DFT results

rock salt YN, (001) slab, d_slab = 7.3 Å; SCAN; ionisation energy: 3.3 eV
BiSbSeTe₂, neutral antimony monovacancy (VSb) in a sheet, periodic cell with 35 atoms; DFT-HSE06 (remark: doubtful); ionisation energy: 5.7 eV
Ga₃Al₂AsSb₄ (Cm, no. 8), (010) slab, d_slab = 4.3 Å; DFT-PBEsol; ionisation energy: 5.1 eV
anhydrite (CaSO₄), (100) slab, d_slab = 10.5 Å; PBEsol+D3(BJ); ionisation energy: 7.4 eV
BaSrCl₄ (P4/mmm, no. 123), (101) slab, d_slab = 12.3 Å; DFT-r2SCAN; ionisation energy: 7.4 eV
SnGeSe₄, 2D slab; MS2; ionisation energy: 5.9 eV
Sn₂SeTe (R3̄m, no. 166), (112̄0) slab, d_slab = 4.3 Å; DFT-PBE; ionisation energy: 4.7 eV
Cd2I3Cl, sheet; r2SCAN+D3(BJ); ionisation energy: 6.7 eV
MgSiO₃ (C2/m, no. 12), (100) slab, d_slab = 18.8 Å; revPBE; ionisation energy: 7.6 eV
wurtzite CdS (P63mc), (11-20) surface, 10.5 Å film; SCAN; ionisation energy: 6.3 eV; vs measured: CdS (P63mc): ionisation energy 7.26 eV (photoemission)
GeCrTe₃, 2D slab; DFT-HSE06; ionisation energy: 5.1 eV
HfSiO4 (P-421m), (100) surface, 6.7 Å film; revTPSS; ionisation energy: 7.8 eV
LiGaTe2, (11-20) film, about 11 Å thick (on the ordered crystal's own axes), with S for the outermost Te; vdW-DF-C09; ionisation energy: 5.1 eV
GaGeTe (R3̄m, no. 166), 2D slab, 1 ML; PBE+D2; ionisation energy: 5.0 eV
zinc-blende HgSe (F-43m), (110) surface, 8.7 Å film; DFT-PBEsol; ionisation energy: 5.3 eV; vs measured: HgSe (F-43m): ionisation energy 5.8 eV (photoelectric threshold)
Sr2NF, (11-20) film, about 8 Å thick ({110} on the underlying cubic axes), with Br for the outermost F; DFT-HSE06; ionisation energy: 3.2 eV
WMoSeTe₃ (C2/m, no. 12), 2D slab, 1 ML; rev-vdW-DF2 (remark: doubtful); ionisation energy: 5.2 eV
chalcopyrite BeSnAs₂, (110) slab, d_slab = 15.8 Å; HSE06+D3(BJ); ionisation energy: 5.3 eV
rutile GeO2 (P42/mnm), (001) surface, 4.3 Å film; DFT (LDA); ionisation energy: 7.0 eV
ZnAs (Pbca), (010) surface, 11.0 Å film; DFT-PBE; ionisation energy: 4.7 eV
Bi2S3 (R-3m), sheet, 1 layer; DFT (LDA); ionisation energy: 6.6 eV
chalcopyrite CuInTe₂, (110) slab, d_slab = 8.7 Å; DFT (LDA); ionisation energy: 4.8 eV
GeSiO₄ (Pc, no. 7), (010) slab, d_slab = 14.1 Å; DFT-PBE; ionisation energy: 8.0 eV
WS₂ (P6₃/mmc, no. 194), 2D slab, 1 ML; DFT (LDA); ionisation energy: 5.9 eV; vs measured: WS2 (R3m): ionisation energy 5.74 eV (film, 1 layer)
CsKH₂F₄ (I422, no. 97), (100) slab, d_slab = 8.9 Å; PBE+D3(BJ) (remark: doubtful: the cells may differ in a second way, such as a distortion that only some of them made, so their differences needn't come from the stated change); ionisation energy: 7.5 eV
wurtzite AlN, (112̄0) slab, d_slab = 9.3 Å; DFT-HSE06; ionisation energy: 6.7 eV; vs measured: AlN (P63mc): ionisation energy 9.5 eV (air-exposed epitaxial film, unchanged after sputter and anneal, synchrotron ARUPS)
GeSc₂Se₂Te₂ (Imm2, no. 44), (010) slab, d_slab = 5.7 Å; DFT-PBEsol; ionisation energy: 5.0 eV
rutile-type CaBr₂, (001) slab, d_slab = 11.0 Å; DFT-HSE06; ionisation energy: 7.1 eV
zinc blende GaAs (F4̄3m, no. 216), (110) slab, d_slab = 10.2 Å; DFT-PBEsol; ionisation energy: 4.9 eV; vs measured: ionisation energy 5.47 eV (single crystal, (110) face, cleaved surface, photoelectric yield spectra)
MgZnI4 (P2/m), sheet, 1 layer; HSE06@PBE; ionisation energy: 6.8 eV
Ge₅SiAsP₅ (Cm, no. 8), 2D slab, 3-layer; HSE06@PBE (remark: doubtful); ionisation energy: 5.1 eV
LaAlO₃ (I4/mcm, no. 140), (100) slab, d_slab = 10.8 Å; WC; ionisation energy: 6.1 eV